Calculated properties

Formula, Symmetry, Case, Functional, Remark, Result, measured
Ga1 N5 Sc2 Y2, R-3m, at the lattice parameters of Sc₂In₂GaN₅, GW (G₀W₀@HSE06), -, theoretical minimum vertical band gap 1.904 eV, -
Al1 K1 Se2, I-42d, -, DD-r²SCANH, -, theoretical minimum vertical band gap 4.574 eV, -
Bi1 I6 In1 Na2, R3, -, mBEEF, -, theoretical minimum vertical band gap 1.934 eV, -
Li4Sr4Bi3Sb, I4mm, +0.75% uniaxial strain along [100], MVS, -, theoretical minimum vertical band gap 1.404 eV, -
As4 Ge1 S1 Te6, P-3m1, +0.5% (0001) biaxial strain, r²SCAN0, -, theoretical minimum vertical band gap 1.050 eV, -
C₈H₇ClO₂Ru, P-1, P = 4 GPa, PBEsol0, -, theoretical minimum vertical band gap 4.634 eV, -
Cd1 Mg1 O4 Pb2, Pmm2, at the lattice parameters of MgCdSn₂O₄, HSE06+D3, -, theoretical minimum vertical band gap 1.811 eV; median energy of optical transitions 5.589 eV, -
Ge6Se5Te, C2/m, -, GW (G₀W₀@r²SCAN), doubtful: the gap is so narrow that the bands may be crossed or inverted, theoretical minimum vertical band gap 0.094 eV, -
Ba1 In2 O4, I4/mmm, at the lattice parameters of SrIn₂O₄, HSE06+D3(BJ), -, theoretical minimum vertical band gap 2.462 eV, "unstrained Ba1 In2 O4 (monoclinic, P21/c): band gap = 2.8 eV (powder, diffuse reflectance)"
Be1 Cd3 Mg2 Te6, P3m1, -1.5% (0001) biaxial strain, r²SCANh, -, theoretical minimum vertical band gap 2.101 eV, -
scheelite-type LuVO4, I41/a, +1.6% biaxial strain in the (001) plane, DD-RSH-CAM, -, theoretical minimum vertical band gap 5.513 eV, unstrained LuVO4 (I41/amd): band gap = 3.87 eV (luminescence excitation spectra)
CH₇N₇O₄, Pc, +0.75% (001) biaxial strain, LDA, -, theoretical minimum vertical band gap 2.364 eV, -
OsN3O3Br, P63mc, -, HSE06+D3, -, theoretical minimum vertical band gap 2.158 eV, -
HBr phase III, -, -2.4% (001) biaxial strain, GW (G₀W₀@PBE), -, theoretical minimum vertical band gap 7.055 eV, -
La1 O1 S1, Cmce, applied [100]–[001] shear of +3.6%, HSE, -, theoretical minimum vertical band gap 3.133 eV; energy relative to the unstrained structure 2.401 meV per atom; shear stress component 1.094 GPa, -
C₂₆H₁₂Se₈, P-1, -, TM, -, theoretical minimum vertical band gap 1.686 eV, -